Compound & Space group & Case & Functional & Remark & Highest Γ-point phonon frequency [1/cm] & expt. \\
\hline
trigonal NiCd$_{2}$MgO$_{4}$ & P3m1, trigonal & - & SevenNet-0 (machine-learned potential) & without LO-TO splitting & 502 & - \\
trigonal TiZrHfN$_{3}$ & P3m1, trigonal & - & PET-MAD-S 1.6 (machine-learned potential) & without LO-TO splitting & 540 & - \\
orthorhombic NbScSi$_{2}$ & Pmn2$_{1}$, orthorhombic & - & PET-MAD-S 1.6 (machine-learned potential) & without LO-TO splitting & 427 & - \\
trigonal tellurium & - & uniaxially strained by +1.2% along [1$\bar{1}$00] & PBEsol & without LO-TO splitting & 126 & unstrained Te (hexagonal (trigonal) tellurium, P3121): highest zone-centre phonon 141.1 cm⁻¹ (Raman) \\
K2Se3 & Cmc21 & - & PBE+D3(BJ) & without LO-TO splitting & 232 & - \\
4H-silicon carbide & - & initially P63mc & PBE & without LO-TO splitting & 894 & SiC (3C (zinc blende), F-43m): highest zone-centre phonon 797.5 cm⁻¹ (292 K, FTIR reflectance) \\
B2 ScRu & Pm-3m & - & r2SCAN & without LO-TO splitting & 217 & - \\
SnSi2Ge3 & Imm2 & - & SevenNet-l3i5 (machine-learned potential) & without LO-TO splitting & 343 & - \\
trigonal Zn$_{2}$CaN$_{2}$ & P$\bar{3}$m1, trigonal & in the SrZn$_{2}$N$_{2}$ lattice & PET-OMAD-S (machine-learned potential) & without LO-TO splitting & 387 & - \\
titanium dioxide(B) & - & - & GFN1-xTB (tight binding) & without LO-TO splitting & 740 & TiO2 (C2/m): highest zone-centre phonon 857 cm⁻¹ (nanostructure, Raman spectroscopy) \\
SiO2 & P6322 & at 4 GPa & PBEsol+D3(BJ) & without LO-TO splitting & 1307 & SiO2 (rutile (stishovite), P42/mnm) at ambient pressure: highest zone-centre phonon 967 cm⁻¹ (Raman scattering) \\
RhNiCu & Fmm2 & - & PET-OMat-S (machine-learned potential) & without LO-TO splitting & 248 & - \\